Calculated properties

PBEsol gives cubic Mg₆ZnGa [Pm3̄] (remark: without LO-TO splitting) an ω_max(Γ) of 390 cm^-1.

PBEsol gives cubic TiOsIrAl [F4̄3m] a bulk modulus K of 264 GPa.

r2SCAN gives trigonal GeSiC [P3m1] (at 1.5 GPa) a calculated bandgap of 0.00 eV.

r2SCAN+rVV10 gives hexagonal FeTe [P6₃/mmc] a V/N of 19.5 Å³ per atom. When FeTe (P63/mmc) is measured, the volume is 17.67 Å³/atom (diffraction).

optB88-vdW predicts that rhombohedral KInO₂ [R3̄m] has a V/N of 14.9 Å³ per atom.

r2SCAN predicts that rhombohedral CsYTlInI₆ [R3] has a V/N of 50.1 Å³ per atom.

HSE06+D3(BJ) gives LaH2I [R-3m] a calculated Eg (direct) of 3.456 eV, a harmonic mean of the directional hole effective masses of 0.836 mₑ, a G_VRH of 25.53 GPa, an E_Hill of 62.91 GPa, a second-order elastic constant C11 of 110.9 GPa and a second-order elastic constant C12 of 28.59 GPa.

PBEsol gives hexagonal Zr₃IrCoNiAl₃ [P6̄] an electronic density of states near the Fermi level (within about 0.2 eV) of 0.521 states/eV per atom, a G_VRH of 70.87 GPa, an E_Hill of 185.4 GPa, a second-order elastic constant C11 of 252.6 GPa, a second-order elastic constant C12 of 92.61 GPa and a second-order elastic constant C13 of 140.3 GPa.

PBEsol predicts that monoclinic ScAsSe₃ [P2₁/m] has an E_f of -0.89 eV per atom.

HSE06 predicts that tetragonal Sb [I4/mmm] has a V/N of 27.1 Å³ per atom. Measurements on Sb (R-3m) find a volume of 30.20 Å³/atom (diffraction).

PBEsol gives orthorhombic Y₅SbP₄ [Immm] (+6.75% shear strain between [010] and [001]) an electronic density of states near the Fermi level (within about 0.2 eV) of 0.151 states/eV per atom, an elastic strain energy of 12.12 meV per atom and a shear stress σs of 2.470 GPa.

r2SCAN+D3(BJ)-ATM predicts that monoclinic LuTaO₄ [C2/c] (on the lattice of LaTaO4) has a calculated bandgap of 4.61 eV.

SCAN+rVV10 predicts that NaLiBaSnO4 [I-4] has a V/N of 14.7 Å³ per atom.

PBEsol gives BaPdBiO6 [P312] a second-order elastic constant C33 of 91.41 GPa, a second-order elastic constant C44 of 31.53 GPa, a νH of 0.345, a speed of sound (longitudinal, polycrystalline) of 4.410 km/s, a polycrystalline transverse sound velocity of 2.146 km/s and a ΘD (elastic) of 284.6 K.

r2SCAN predicts that YIn2Cu3O6 [C2/m] has a highest Γ-point phonon frequency of the simulation cell of 671.0 cm^-1 and an enthalpy of mixing ΔH_mix from the R3̄m end members YCuO₂ and InCuO₂ of 21.36 meV per atom.

PET-OMat-S (machine-learned potential) predicts that orthorhombic Rb₄Li₂BiSb [Amm2] (+1.5% uniaxial strain along [001]) (remark: without LO-TO splitting) has an ω_max(Γ) of 404 cm^-1.

r2SCAN predicts that Ti2NbSb [Ama2] has a V/N of 17.9 Å³ per atom.

LDA gives orthorhombic In₂Al₂AsSb₃ [Pmm2] a V/N of 29.3 Å³ per atom.

HSE06 gives monoclinic AlAsO₄ [P2₁] (on the lattice of AlPO4) (remark: without LO-TO splitting) an ω_max(Γ) of 1132 cm^-1.

B3LYP gives cubic InTaO₄ [F4̄3m] a lowest ω_opt(Γ) (< 0 if imaginary) of 37.07 cm^-1.

LDA gives orthorhombic VCrPt₄ [Pmmm] a magnetic moment of 0.12 μ_B/atom.

PET-OMAD-S+D3(BJ) (machine-learned potential) gives corundum-type In₂O₃ (-1.5% biaxial strain in the (11-20) plane) a V/N of 12.4 Å³ per atom. When unstrained In2O3 (R-3c) is measured, the volume is 12.61 Å³/atom (diffraction).

r2SCAN+SOC predicts that rhombohedral Cu₂STe [R3m] (remark: doubtful: it includes the strain energy of another functional's geometry) has an E_f of -0.15 eV per atom.

r2SCAN predicts that hexagonal BaCaAs₂ [P6̄m2] has an E_f of -1.30 eV per atom.